Experimentally, ScFeO3 (R3c) has an ordered moment of 3.71 μB (for Fe, 5 K, neutron powder diffraction). With MGGAC, we obtain for ScFeO3 [P4mm] a largest spin moment on one atom of 4.025 μB.
With DFT (PBEsol), we obtain for monoclinic La4IrSeS2 [P2/m] a volume of 25.7 Å³ per atom.